First-principles data

Formula & Symmetry & System & Functional & Calculated energy band gap [eV] & observed \\
\hline
Te & Cmmm & (100) surface, 6.8 Å film & DFT-LDA & 0.00 & bulk Te (P3121): band gap = 0.33 eV (0 K, direct) \\
L12 AgPt3 & Pm-3m & (111) surface, 9.1-Å-thick slab & DFT (PBE) & 0.00 & - \\
CdHgZn2Se4 & Pmm2 & - & HSE06 hybrid DFT & 1.21 & - \\
alpha-Sr2VO4 & I4/mmm & (001) surface, 18.8 Å film & HSE06 hybrid DFT & 0.00 & Sr2VO4 (I4/mmm): band gap = 0.2 eV (film, optical conductivity) \\